{"formula": "triclinic C32H30O8S2", "sg": "P-1, no. 2", "case": "at 2 GPa", "xc": "r2SCAN+D3(BJ)", "cell volume per atom [A^3/atom]": 8.5, "observed": "C32H30O8S2 (P-1) at ambient pressure: volume = 9.78 Å³/atom (100 K, diffraction)"}
{"formula": "cubic SrScO3", "sg": "Pm-3m, no. 221", "xc": "DFT (LDA)", "cell volume per atom [A^3/atom]": 13.1}
{"formula": "trigonal Hf3CoNi2Si3", "sg": "P3m1, no. 156", "xc": "SG4", "cell volume per atom [A^3/atom]": 15.9}
{"formula": "Mg2LiAlTe4", "sg": "I-42m", "xc": "DFT-PBEsol", "cell volume per atom [A^3/atom]": 31.5}
{"formula": "trigonal IrTeBr", "sg": "P3m1, no. 156", "xc": "vdW-DF2", "cell volume per atom [A^3/atom]": 28.8}
{"formula": "orthorhombic Hf3Zr2TiCu6", "sg": "Cmm2, no. 35", "xc": "DFT-r2SCAN", "cell volume per atom [A^3/atom]": 16.5}
{"formula": "tetragonal bismuth oxytelluride", "sg": "I4/mmm, no. 139", "xc": "HSEsol", "cell volume per atom [A^3/atom]": 19.5}
{"formula": "orthorhombic iodine pentafluoride", "sg": "Cmc2_1, no. 36", "case": "biaxial ε∥ = +3%, (001) plane", "xc": "rev-vdW-DF2", "cell volume per atom [A^3/atom]": 17.4, "observed": "unstrained IF5 (C2/c): volume = 15.91 Å³/atom (diffraction)"}
{"formula": "monoclinic Sc4GaSeS2", "sg": "P2/m, no. 10", "xc": "DFT-HSE06", "cell volume per atom [A^3/atom]": 19.1}
{"formula": "rhombohedral B7P3As2Sb2", "sg": "R3m, no. 160", "xc": "GFN1-xTB (tight binding)", "cell volume per atom [A^3/atom]": 13.6}
{"formula": "NaSrLaBr6", "sg": "P3", "xc": "DFT-r2SCAN", "cell volume per atom [A^3/atom]": 29.4}
{"formula": "trigonal CoAu2CuIn", "sg": "P3m1, no. 156", "xc": "DFT-PBEsol", "cell volume per atom [A^3/atom]": 17.0}
{"formula": "monoclinic Ga2Al4P5As", "sg": "Cm, no. 8", "xc": "PET-OMAD-S+D3(BJ) (machine-learned potential)", "cell volume per atom [A^3/atom]": 20.2}
{"formula": "orthorhombic bismuth niobate", "sg": "Cmc2_1, no. 36", "case": "uniaxial strain ε = -2% along [100]", "xc": "DFT-r2SCAN", "cell volume per atom [A^3/atom]": 13.9, "observed": "unstrained BiNbO4 (P-1): volume = 13.55 Å³/atom (diffraction)"}
{"formula": "orthorhombic Ni2Se3", "sg": "Cmcm, no. 63", "xc": "r2SCAN+rVV10", "cell volume per atom [A^3/atom]": 20.3}
{"formula": "monoclinic Ga3AlN2As2", "sg": "Pm, no. 6", "case": "biaxial ε∥ = +1%, (001) plane", "xc": "DFT-r2SCAN", "cell volume per atom [A^3/atom]": 16.5}